LDA run on Ba1 Fe1 O3 in Pm-3m, on the lattice of SrFeO3 finished: theoretical bandgap energy = 0.00 eV
PBE run on rock-salt HfC in Fm-3m finished: bulk modulus = 251 GPa [observed: bulk modulus 241 GPa (298 K)]
PBE run on Ni3 Pd1 Si4 in Pm, +3% biaxial strain in the (001) plane, other dimensions held finished: average DOS within approximately ±0.2 eV of the Fermi level = 0.283 states/eV per atom
PBEsol run on Fe1 Mn1 Ni1 Pt1 in P2/m (remark: not the ground state; doubtful) finished: spin polarization around the Fermi energy = 6.85 %
PBEsol run on Au2 Bi1 O4 Sc1 in P-3m1, -1.5% biaxial strain in the (0001) plane finished: V/N = 15.3 Å³/atom
PBE run on Cd2 Te3 Zn1 in P3m1, -2.4% biaxial strain in the (0001) plane finished: theoretical bandgap energy = 0.56 eV
PBEsol run on C3 Mo1 Si2 in P6_3mc finished: average DOS within approximately ±0.4 eV of the Fermi level = 0.301 states/eV per atom
PBEsol run on Ge2 Ti1 V1 in Amm2, on the lattice of HfTiGe2 finished: average DOS within approximately ±0.2 eV of the Fermi level = 0.855 states/eV per atom, average electron speed at the Fermi level = 2.588 10⁵ m/s
PBE run on CsCl-type potassium iodide finished: V/N = 40.8 Å³/atom [observed: KI (Fm-3m): volume 44.09 Å³/atom (diffraction)]
WC run on zirconium nitride in Fm-3m, on the lattice of TiN finished: average DOS within approximately ±0.2 eV of the Fermi level = 0.253 states/eV per atom, average electron speed at the Fermi level = 12.35 10⁵ m/s
PBE run on BaMgOTe in R3m finished: formation energy per atom = -1.52 eV atom⁻¹
PET-OMat-S (machine-learned potential) run on As1 Ga3 In1 Sb3 in P3m1 finished: V/N = 30.1 Å³/atom
LDA run on Ag1 As1 I1 In1 in R3m, -1.5% biaxial strain in the (11-20) plane finished: strain perpendicular to the (11-20) plane = 1.468 %
PET-OMAD-S (machine-learned potential) run on N2 Sn1 Ti4 Zn1 in P-6m2, +0.5% biaxial strain in the (0001) plane finished: energy difference ΔE with respect to the unstrained lattice = 0.573 meV/atom, average in-plane stress (tensile positive) = 1.348 GPa
PBEsol run on Ge1 Hf2 O8 Si1 in Cmm2 finished: lowest Γ-point phonon frequency excluding acoustic modes (imaginary reported as negative) = 77.06 cm-1, average high-frequency dielectric constant = 4.541, n_avg (long-wavelength limit, mean over directions) = 2.131
PBE run on Al3 Ga1 In2 P6 in P3m1, on the lattice of In2GaAl3As6 finished: mean distance to the closest neighbouring atom = 2.507 Å, avg. NN distance at the P site (4 neighbors) = 2.549 Å
r2SCAN run on Mn3 Nb4 O13 in Cm finished: net magnetization = 0.25 Bohr magnetons per atom
LDA run on ordered Na0.75Li0.25S in P-3m1, +1.2% biaxial strain in the (0001) plane finished: theoretical smallest valence-to-conduction band gap at the same k-point = 1.242 eV
PBEsol run on As1 Ga1 In2 Sb2 in Imm2, +3.6% biaxial strain in the (010) plane, other dimensions held (remark: without LO-TO splitting) finished: highest-frequency Γ mode without LO–TO splitting = 198 cm-1
LDA+U run on calcite-type manganese carbonate, -1% biaxial strain in the (10-10) plane finished: largest on-site spin moment = 4.583 Bohr magnetons [observed: unstrained MnCO3 (calcite, R-3c): ordered moment 5 μB (for Mn)]
r2SCAN run on As2 Bi1 P1 Zn3 in P-6m2 finished: V/N = 26.6 Å³/atom
MACE-MPA-0 (machine-learned potential) run on N8 Si5 Zr1 in R-3m finished: Hill-averaged shear modulus GH = 180.0 GPa, Hill-averaged Young's modulus = 435.8 GPa, elastic modulus C11 = 524.4 GPa, elastic modulus C12 = 141.4 GPa, elastic modulus C13 = 112.1 GPa, elastic modulus C33 = 480.6 GPa
CHGNet 0.3.0 (machine-learned potential) run on Cd1 Co4 O8 Zn1 in F-43m finished: V/N = 10.4 Å³/atom
PET-OMat-S (machine-learned potential) run on Hf1 N6 Zr5 in Pmmm, +5.4% shear strain between [010] and [100] finished: energy difference ΔE with respect to the unstrained lattice = 11.35 meV/atom, shearing stress = 5.745 GPa
BLYP run on Ga6SbBi5 in Cm, -1.5% uniaxial strain along [010] finished: tension-positive uniaxial stress = -0.705 GPa
PBEsol run on Zr4HfO10 in R-3m finished: electron effective mass = 0.82 m₀
LDA run on tungsten carbide in P-6m2, on the lattice of NbC finished: average DOS within approximately ±0.2 eV of the Fermi level = 0.174 states/eV per atom, average electron speed at the Fermi level = 4.934 10⁵ m/s
PBEsol run on Mo3 N4 Ti1 in R-3m finished: V/N = 9.7 Å³/atom
PBE+D3(BJ) run on ordered W0.5Mo0.5Se2 in P-6m2 finished: formation energy per atom = -0.62 eV atom⁻¹
PBE run on Pb2BiTaO6 in Pmm2 finished: electron effective mass = 0.56 m₀
PBE0 run on ordered AlP0.5As0.5 in P3m1, on the lattice of Ga2PAs finished: theoretical smallest valence-to-conduction band gap at the same k-point = 3.325 eV
MACE-MPA-0 (machine-learned potential) run on Ag2 Cu3 Ni1 Sn2 in Pm, +3% uniaxial strain along [001] finished: V/N = 16.0 Å³/atom